According to HSE, B2 VRu (Pm-3m, cubic) (under uniaxial strain of +2.4% in the [111] direction) has a density of electronic states g(E) within roughly 0.2 eV on either side of the Fermi level of 1.187 states/eV per atom, an average electron speed at the Fermi level of 4.012 10⁵ m/s, a strain-induced change in total energy of 3.033 meV/atom and a σ (uniaxial, tension positive) of 4.323 GPa.

According to GGA-PBEsol, orthorhombic ordered GaSb0.5PAs0.5 (Pmm2, orthorhombic) (lattice parameters set to Ga2AlP2As values) has a density of electronic states g(E) within roughly 0.4 eV on either side of the Fermi level of 0.451 states/eV per atom.

According to GGA-PBEsol, BaHfP2 (P4/nmm) has a heat of formation of -1.1 eV atom⁻¹.

According to r²SCAN, monoclinic Ba2 Ca1 Mo1 O6 (C2/m, monoclinic) (remark: doubtful: two programs disagree under PBEsol) has a reciprocal of the direction-averaged inverse hole effective mass of 3.868 m0.

At the rev-vdW-DF2 level, H4GeNI3 (R3) (remark: doubtful: it relaxed to a cell whose proportions differ from the given one's by over 8%) shows a c13 of 7.41 GPa, a c33 of 9.43 GPa, a c44 of 6.33 GPa, an optical transition energy (median) of 3.141 eV and a Poisson's ratio (Voigt–Reuss–Hill average) of 0.279.

At the SevenNet-0 (machine-learned potential) level, monoclinic Mo1 O6 Sr3 (P21/c, monoclinic) (under 6 GPa) shows a V/N of 14 Å^3/atom.

According to HSE, rhombohedral Al2 Mn1 O6 Pb1 (R3, rhombohedral) (remark: not the ground state) has a V/N of 10 Å^3/atom.

According to GGA-PBEsol, Cr2Co3 (I4/mmm) (remark: doubtful) has a maximum local spin moment of 0.364 μB.

According to GGA-PBEsol, Fe2PtPd4Ni5 (Pm) (+2.25% biaxial strain in the (001) plane, other dimensions held) has a net magnetic moment μ of 0.9 μB/atom.

At the r²SCAN level, orthorhombic Al5 Co6 Ga1 (Cmmm, orthorhombic) ((001) in-plane biaxial strain of +0.5%) shows a density of electronic states g(E) within roughly 0.4 eV on either side of the Fermi level of 0.477 states/eV per atom, a strain-induced change in total energy of 0.648 meV/atom and an avg. in-plane stress (+ = tension) of 1.800 GPa.

At the PET-OMat-S (machine-learned potential) level, orthorhombic Ba1 Ga2 Te4 (Cccm, orthorhombic) shows a bulk modulus K of 18 GPa.

According to HSE, Mn6FeInO2 (Fm-3m) (-1.2% biaxial strain in the (001) plane) has a maximum local spin moment of 4.092 μB.

When As (R-3m) is measured, the volume is 21.33 Å³/atom (78 K, diffraction). At the r²SCAN+rVV10 level, gray As shows a V/N of 22 Å^3/atom.

At the SevenNet-0 (machine-learned potential) level, Cs2RbNbOF5 (I4mm) (+2% biaxial strain in the (100) plane, other dimensions held) shows a strain-induced change in total energy of 2.668 meV/atom and an avg. in-plane stress (+ = tension) of 0.904 GPa.

According to r²SCAN, cubic Mg1 O6 Sr1 Ta1 Y1 (F-43m, cubic) (remark: doubtful: two programs disagree under PBEsol) has an average electron effective mass of 0.93 m0.

According to SCAN, NbMoN2 (P-3m1) has a density of electronic states g(E) within roughly 0.2 eV on either side of the Fermi level of 0.399 states/eV per atom and an average electron speed at the Fermi level of 6.057 10⁵ m/s.